formula & symmetry & case & theory & remark & result & lab value \\
\hline
rhombohedral BaSc$_2$TiO$_6$ & R32 & under an applied pressure of 10 GPa & rigid-ion Morse (force field) & - & volume 12.4 Å^3/atom & - \\
hexagonal CrSb & P6$_3$/mmc & starting from the wurtzite structure & AM05 & doubtful: it includes the strain energy of another functional's geometry & ΔE relative to P63/mmc 393.4 meV per atom & - \\
monoclinic ZrGeSi$_2$O$_8$ & Pm & - & HSE06@PBE & - & calculated smallest direct gap 3.548 eV & - \\
rock-salt InN & - & +1.5% axial strain in the [001] direction & DFT (LDA) & doubtful: the result may owe much to the strain of another method's geometry & density of states within about 0.2 eV of the Fermi energy 0.044 states/eV per atom & - \\
orthorhombic Cd$_3$SSe$_2$ & Imm2 & - & DFT (LDA) & - & electron band mass 0.05 m₀ & - \\
hexagonal AlCu & P-6m2 & +2% [1-100] uniaxial strain, lateral dimensions fixed & AM05 & - & density of states within about 0.2 eV of the Fermi energy 0.248 states/eV per atom; average band velocity magnitude at E$_F$ 8.308 10⁵ m/s; E(ε) − E(0) 2.252 meV per atom; stress along the uniaxial loading direction (positive for tension) 3.138 GPa & - \\
Sc2GaAl2Sb5 & P1 & Cm order with 42% unlike pairs & DFT-PBEsol & - & density 4.383 g/cm³; avg. NN distance r$_{NN}$ 2.694 angstrom & - \\
hexagonal NiO & P6$_3$mc & using the ZnO cell parameters & PBE+U & - & maximum atom-resolved spin moment 1.699 Bohr magnetons & unstrained NiO (Fm-3m): ordered moment = 1.8 μB (for Ni, antiferromagnetic) \\
trigonal Cu$_3$In$_2$ScO$_6$ & P-3m1 & using the Cu$_3$In$_2$AlO$_6$ cell parameters & HSEsol & - & calculated smallest direct gap 2.984 eV & - \\
orthorhombic FeCoPtNi & Pmmm & - & DFT-r2SCAN & - & density of states within about 0.2 eV of the Fermi energy 0.465 states/eV per atom; average band velocity magnitude at E$_F$ 4.616 10⁵ m/s; spin polarization near the Fermi level -37.28 %; maximum atom-resolved spin moment 3.140 Bohr magnetons & - \\
tetragonal NbNO & I4$_1$md & -1% axial strain in the [110] direction & HSE06@PBE & - & calculated smallest direct gap 2.837 eV & NbNO (P21/c): optical gap = 2.1 eV (at an unstated temperature, on a film) \\
β-Si3N4 & P63/m & -3% uniaxial strain along [1-100] & PBEsol+D3(BJ) & - & hole eff. mass (directional harmonic avg.) 0.982 m₀; E(ε) − E(0) 8.978 meV per atom; stress along the uniaxial loading direction (positive for tension) -8.861 GPa & - \\
cubic Ta$_3$Nb & Fm-3m & - & DFT-PBE & - & density of states within about 0.2 eV of the Fermi energy 1.413 states/eV per atom; average band velocity magnitude at E$_F$ 5.455 10⁵ m/s; G$_H$ 58.66 GPa; VRH-averaged elastic modulus E 160.1 GPa; elastic tensor component C$_{11}$ 267.7 GPa; elastic tensor component C$_{12}$ 161.2 GPa & - \\
rock-salt RbBr & Fm-3m & -2% uniaxial strain along [001] & r²SCAN+D3(BJ) & - & calculated band gap 4.98 eV & unstrained RbBr (rocksalt, Fm-3m): band gap = 7.4 eV \\
orthorhombic C & Fmmm & +1% axial strain in the [100] direction & rev-vdW-DF2 & - & maximum first-shell bond length around carbon 1.433 angstrom; mean transverse strain ε$_{trans}$ -0.079 % & - \\
A15 Ta3Ge & Pm-3n & - & PET-OMAD-S (machine-learned potential) & - & bulk modulus B$_0$ 184 GPa & - \\
monoclinic SnSSe & P2$_1$/m & - & PBE+D3(BJ) & - & volume 24.1 Å^3/atom & - \\
trigonal BaAlGeH & P3m1 & - & DFT-r2SCAN & - & calculated band gap 0.97 eV & - \\
half-Heusler HfNiSn & - & - & PET-OMat-S (machine-learned potential) & - & G$_H$ 77.99 GPa; VRH-averaged elastic modulus E 195.6 GPa; elastic tensor component C$_{11}$ 252.3 GPa; elastic tensor component C$_{12}$ 72.36 GPa; elastic tensor component C$_{44}$ 70.87 GPa; VRH Poisson's ratio 0.254 & shear modulus = 65.9 GPa (half-Heusler, isotropic polycrystal, printed as c44, RUS), Young's modulus = 161.1 GPa (half-Heusler, polycrystal, hot-pressed, RUS), Poisson's ratio = 0.223 (half-Heusler, polycrystal, RUS) \\
orthorhombic ZrMo$_3$Fe$_3$Si$_6$ & Cmm2 & - & DFT-r2SCAN & not the ground state & density of states within about 0.4 eV of the Fermi energy 0.460 states/eV per atom; spin polarization near the Fermi level -18.24 %; maximum atom-resolved spin moment 2.494 Bohr magnetons & - \\
Ge₄SSeTe₂ & - & two-dimensional structure & DFT-HSE06 & doubtful & CBM depth below vacuum 3.63 eV & - \\
trigonal V$_2$SSe$_2$ & P-3m1 & under an applied pressure of 3 GPa & rSCAN & - & net spin moment 0.71 μB per atom & - \\
CaZrPd4Bi2 & R-3m & - & PET-MAD-S 1.6 (machine-learned potential) & - & softest optical mode frequency at q = 0 (negative if unstable) -30.36 cm-1 & - \\
zinc-blende SiGe & - & ε$_{biax}$ = -1.2% in the (110) plane & PET-OMAD-S (machine-learned potential) & without LO-TO splitting & highest phonon wavenumber at q = 0 (without LO–TO splitting) 413 cm-1 & Si0.5Ge0.5 (diamond-type random alloy, Fd-3m): highest zone-centre phonon = 490 cm⁻¹ (film, 300 K, Raman scattering) \\
wurtzite GaAs & P63mc & +3.6% uniaxial strain along [0001] & B3LYP & - & calculated smallest direct gap 1.246 eV & unstrained GaAs (F-43m): band gap = 1.4 eV (300 K) \\
C40 VSi$_2$ & P6$_4$22 & - & PET-OMat-S (machine-learned potential) & - & volume 12.8 Å^3/atom & volume = 12.82 Å³/atom (diffraction) \\
Hf2ZrSiO8 & I-4m2 & - & DFT-HSE06 & - & calculated band gap 5.94 eV & - \\
tetragonal Li$_2$PbGa & P4/mmm & - & PBE+D3 & - & calculated band gap 0.00 eV & - \\
trigonal InGa$_5$As$_6$ & P3m1 & - & optB86b-vdW & doubtful: it includes the strain energy of another functional's geometry & formation energy per atom -0.26 eV atom⁻¹ & - \\
orthorhombic TaNbN$_2$ & Pmmn & under an applied pressure of 5 GPa & optB88-vdW & - & density of states within about 0.2 eV of the Fermi energy 0.420 states/eV per atom & - \\
orthorhombic KTlAl$_2$F$_8$ & Cmmm & ε$_{biax}$ = +1% in the (001) plane & PET-OMat-S (machine-learned potential) & - & volume 14.4 Å^3/atom & - \\
CdZn3S2Se2 & P3m1 & - & DFT-PBE & - & electron band mass 0.12 m₀ & - \\